Sc$_2$IrAg [P4/mmm, No. 123] by MACE-MPA-0 (machine-learned potential) (remark: without LO-TO splitting) → highest phonon wavenumber at q = 0 (without LO–TO splitting) 239 1/cm
TiS$_2$ [P4$_2$/mnm, No. 136] by HISS (remark: without LO-TO splitting) → highest phonon wavenumber at q = 0 (without LO–TO splitting) 428 1/cm
LiAuAl2S4 [I-4] by PBEsol (remark: without LO-TO splitting) → highest phonon wavenumber at q = 0 (without LO–TO splitting) 441 1/cm
ordered In$_{0.8}$Ga$_{0.2}$As [Imm2, No. 44], uniaxial [100] strain of -3% by vdW-DF2 (remark: without LO-TO splitting) → highest phonon wavenumber at q = 0 (without LO–TO splitting) 211 1/cm [measured: unstrained In0.8Ga0.2As (alloy, F-43m): highest zone-centre phonon = 250 cm⁻¹ (far-infrared reflectivity)]
CdS [R3m, No. 160], ε$_{biax}$ = +2.25% in the (0001) plane by MACE-MPA-0 (machine-learned potential) (remark: without LO-TO splitting) → highest phonon wavenumber at q = 0 (without LO–TO splitting) 265 1/cm [measured: CdS (F-43m): highest zone-centre phonon = 246 cm⁻¹ (film, 4.1 nm, 100 K, in situ resonant Raman)]
Lu$_6$CoO$_{12}$ [R$\bar{3}$, No. 148] by SevenNet-l3i5 (machine-learned potential) (remark: without LO-TO splitting) → highest phonon wavenumber at q = 0 (without LO–TO splitting) 577 1/cm
MoPt2Cu [P4/mmm] by PET-OMat-S (machine-learned potential) (remark: without LO-TO splitting) → highest phonon wavenumber at q = 0 (without LO–TO splitting) 218 1/cm
Al2GaInN3P [Pm] by PET-MAD-S 1.6 (machine-learned potential) (remark: without LO-TO splitting) → highest phonon wavenumber at q = 0 (without LO–TO splitting) 620 1/cm
wurtzite CdO by r²SCAN (remark: without LO-TO splitting) → highest phonon wavenumber at q = 0 (without LO–TO splitting) 437 1/cm [measured: CdO (rocksalt, Fm-3m): highest zone-centre phonon = 262 cm⁻¹ (infrared measurements)]
Mg$_3$NCl$_2$I [Pm, No. 6] by MACE-MPA-0 (machine-learned potential) (remark: without LO-TO splitting) → highest phonon wavenumber at q = 0 (without LO–TO splitting) 588 1/cm
RbPbIrH$_6$ [P3m1, No. 156] by PBEsol (remark: without LO-TO splitting) → highest phonon wavenumber at q = 0 (without LO–TO splitting) 2027 1/cm
Sr$_2$CdPbS$_4$ [P2/m, No. 10] by r²SCAN (remark: without LO-TO splitting) → highest phonon wavenumber at q = 0 (without LO–TO splitting) 269 1/cm
KBe$_2$BO$_3$F$_2$ [R32, No. 155], ε$_{biax}$ = -1.5% in the (10$\bar{1}$0) plane by r²SCAN (remark: without LO-TO splitting) → highest phonon wavenumber at q = 0 (without LO–TO splitting) 1331 1/cm
VPd$_2$Pt [P4/mmm, No. 123] by HSE06 (remark: without LO-TO splitting) → highest phonon wavenumber at q = 0 (without LO–TO splitting) 215 1/cm
ZnZr$_2$Sn [I4/mmm, No. 139] by MACE-MPA-0 (machine-learned potential) (remark: without LO-TO splitting) → highest phonon wavenumber at q = 0 (without LO–TO splitting) 197 1/cm
BiGaF6 [R-3] by r²SCAN+D3(BJ)-ATM (remark: without LO-TO splitting) → highest phonon wavenumber at q = 0 (without LO–TO splitting) 582 1/cm
CaMn$_2$P$_2$ [P$\bar{3}$m1, No. 164], uniaxial [0001] strain of -1.5% by SevenNet-l3i5 (machine-learned potential) (remark: without LO-TO splitting) → highest phonon wavenumber at q = 0 (without LO–TO splitting) 355 1/cm
Ta4N2PAs [P-6m2] by MACE-MPA-0 (machine-learned potential) (remark: without LO-TO splitting) → highest phonon wavenumber at q = 0 (without LO–TO splitting) 374 1/cm
CoPdAg2In [P3m1] by PBEsol (remark: without LO-TO splitting) → highest phonon wavenumber at q = 0 (without LO–TO splitting) 216 1/cm
LuGa$_2$Ge$_2$ [I4/mmm, No. 139] by PET-OMAD-S (machine-learned potential) (remark: without LO-TO splitting) → highest phonon wavenumber at q = 0 (without LO–TO splitting) 244 1/cm
Ba$_2$ScSbO$_6$ [Fm$\bar{3}$m, No. 225], ε$_{biax}$ = +2.25% in the (001) plane by r²SCAN (remark: without LO-TO splitting) → highest phonon wavenumber at q = 0 (without LO–TO splitting) 726 1/cm
Ni$_3$Pb [Pm$\bar{3}$m, No. 221] by EAM (force field) (remark: without LO-TO splitting) → highest phonon wavenumber at q = 0 (without LO–TO splitting) 182 1/cm
Na$_2$SiTeO$_6$ [R3, No. 146] by r²SCAN+D3(BJ) (remark: without LO-TO splitting) → highest phonon wavenumber at q = 0 (without LO–TO splitting) 753 1/cm
Al$_2$BP$_3$ [P3m1, No. 156], P = 1.5 GPa by r²SCAN (remark: without LO-TO splitting) → highest phonon wavenumber at q = 0 (without LO–TO splitting) 719 1/cm
TaV3 [Fm-3m] by PET-MAD-S 1.6 (machine-learned potential) (remark: without LO-TO splitting) → highest phonon wavenumber at q = 0 (without LO–TO splitting) 235 1/cm
HfIn$_2$Al [I$\bar{4}$m2, No. 119] by HISS (remark: without LO-TO splitting) → highest phonon wavenumber at q = 0 (without LO–TO splitting) 224 1/cm
Ba$_2$SeH$_2$ [I4/mmm, No. 139] by HSE06 (remark: without LO-TO splitting) → highest phonon wavenumber at q = 0 (without LO–TO splitting) 856 1/cm
Cu2CdSnTe4 [I-42m], -1.6% uniaxial strain along [001] by PBEsol (remark: without LO-TO splitting) → highest phonon wavenumber at q = 0 (without LO–TO splitting) 185 1/cm [measured: unstrained Cu2CdSnTe4 (I-42m): highest zone-centre phonon = 196 cm⁻¹ (powder, Raman)]
Sr$_2$CdO$_2$Br$_2$ [C2/m, No. 12] by MACE-MPA-0 (machine-learned potential) (remark: without LO-TO splitting) → highest phonon wavenumber at q = 0 (without LO–TO splitting) 505 1/cm
RbAcSeTe [R3m, No. 160] by PET-OMat-S (machine-learned potential) (remark: without LO-TO splitting) → highest phonon wavenumber at q = 0 (without LO–TO splitting) 127 1/cm
Sc2TaNbSe8 [C2] by PBEsol (remark: without LO-TO splitting) → highest phonon wavenumber at q = 0 (without LO–TO splitting) 275 1/cm
hexagonal YSi$_2$, uniaxial [1$\bar{1}$00] strain of +3.6% by LDA (remark: without LO-TO splitting) → highest phonon wavenumber at q = 0 (without LO–TO splitting) 450 1/cm